Simulation summary

Al4AsPSb2 (Pm); DFT (r2SCAN); ρ_calc 3.733 g/cm3; ⟨d_NN⟩ 2.476 Å; cell length a 7.192 Å; lattice parameter b 4.153 Å; unit cell dimension c 7.221 Å; interaxial angle β in the conventional cell 109.4 deg
BaGaLiP2 (I-4m2), +1% uniaxial strain along [001]; PBE+D3; electron band mass 0.32 m0
WTe3O12 (Pmm2); r2SCAN+rVV10; formation enthalpy -1.04 eV per atom
CaCl2-type vanadium(IV) oxide (Pnnm); DFT (PBE); ρ_calc 4.602 g/cm3; ⟨d_NN⟩ 1.925 Å; cell length a 4.588 Å; lattice parameter b 4.588 Å; unit cell dimension c 2.843 Å; shortest V nearest-neighbor distance 1.925 Å; vs expt.: VO2 (P21/c): density = 4.65 g/cm³ (specific gravity)
InN2Sc (R-3m); DFT (PBE); volume per atom 12.4 Å³/atom
AuGaSe2 (P-6m2); PBE+D3(BJ); cell length a 4.260 Å; unit cell dimension c 20.49 Å; ρ_calc 6.568 g/cm3; ⟨d_NN⟩ 2.527 Å
Ga6Se7 (P21/m), at 8 GPa; DFT (PBEsol); volumetric strain -11.30 %
GeSiSn2 (P3m1), +1% uniaxial strain along [0001]; DFT (LDA); calculated VBM–CBM gap 0.00 eV
GeLi (Immm); DFT (PBEsol); volume per atom 19.1 Å³/atom; vs expt.: GeLi (I41/a): volume = 17.23 Å³/atom (293 K, diffraction)
Bi5SbSeTe8, two-dimensional structure, -2% biaxial strain in its plane; DFT (r2SCAN); electron band mass 0.13 m0
hexagonal niobium diboride, at 10 GPa; DFT (PBE); cell length a 3.078 Å; unit cell dimension c 3.280 Å; ρ_calc 7.065 g/cm3; ⟨d_NN⟩ 1.991 Å; minimum distance from Nb to its nearest neighbors 2.418 Å; d_max from Nb to its first coordination shell 2.418 Å; vs expt.: NbB2 (AlB2 type (C32), P6/mmm) at ambient pressure: a = 3.089, c = 3.303 Å (ideal composition, X-ray diffraction); NbB2 (hexagonal, P6/mmm) at ambient pressure: density = 6.98 g/cm³
Ga4Al2P3As3 (P3m1); PBEsol0; calculated VBM–CBM gap 2.26 eV
3C-carborundum (F-43m); GW (G0W0@PBE); calculated VBM–CBM gap 2.14 eV; vs expt.: band gap = 2.4 eV (beta)
FeNaO6Y2 (R-3), +3% uniaxial strain along [0001]; hybrid DFT (HSE06); magnetization M 0.30 μB/atom
Mn2Ti (P63/mmc), -2.25% biaxial strain in the (0001) plane, other dimensions held; DFT (LDA); N(E) within ~0.4 eV of E_F 1.264 states/eV per atom; elastic strain energy 21.77 meV per atom; avg. in-plane stress (+ = tension) -14.47 GPa
germanous oxide, two-dimensional structure; HSE06@PBE; electron affinity 2.69 eV
gallium(III) phosphate (Pnma); DFT (PBEsol); electron band mass 0.42 m0
C3Si2Ta (P3m1), +0.5% biaxial strain in the (11-20) plane; DFT (PBE); volume per atom 11.9 Å³/atom
HfO2 (P42/nmc); PET-OMat-S (machine-learned potential); min. optical phonon freq. at Γ (imag. as negative) 54.34 cm^-1
Al3AsNP (P3m1), +0.75% uniaxial strain along [0001]; DFT (PBE); elastic strain energy 0.506 meV per atom; uniaxial stress σ (positive in tension) 1.310 GPa
AuFeTe2 (Cm), +1.5% uniaxial strain along [100]; DFT (PBEsol); magnetization M 0.00 μB/atom
CdCs2O3Zn (Pc), +2% biaxial strain in the (100) plane; DFT (PBEsol); cell length a 6.201 Å; lattice parameter b 6.640 Å; unit cell dimension c 7.096 Å; ρ_calc 6.197 g/cm3; ⟨d_NN⟩ 2.268 Å; minimum distance from Cs to its nearest neighbors 2.791 Å
Al2InN3 (P63mc), +3.38% shear strain between [1-100] and [0001]; HSE06@PBE; calculated VBM–CBM gap 2.43 eV
Ge2O6Ti (C2); MS2; calculated VBM–CBM gap 4.49 eV
Ag6FeO4 (P63mc); DFT (r2SCAN); largest single-site spin moment (m_max) 3.850 μB
AlNTi2 MAX phase; PET-OMat-S (machine-learned potential); compression modulus 145 GPa; vs expt.: bulk modulus = 169 GPa (powder, synchrotron X-ray diffraction in a diamond anvil cell to about 50 GPa)
As2Ga3Sb (P2/m); DFT (LDA) (remark: doubtful: it includes the strain energy of another functional's geometry); formation enthalpy -0.01 eV per atom
AuGe2SbTe5 (P3m1), +2% biaxial strain in the (0001) plane, other dimensions held; PET-OMat-S (machine-learned potential); elastic strain energy 6.614 meV per atom; avg. in-plane stress (+ = tension) 1.820 GPa
BiHf2KO6 (Amm2); PBE+U; electron band mass 1.07 m0
Hf2O8TaZr (Pmm2), +1% biaxial strain in the (001) plane; DFT (PBE) (remark: doubtful); N(E) within ~0.4 eV of E_F 0.290 states/eV per atom
half-Heusler HfNiSn (F-43m), -1.5% uniaxial strain along [111]; optB88-vdW; elastic strain energy 2.197 meV per atom; uniaxial stress σ (positive in tension) -2.577 GPa
AuCuSb2 (P-3m1); DFT (PBEsol); calculated VBM–CBM gap 0.00 eV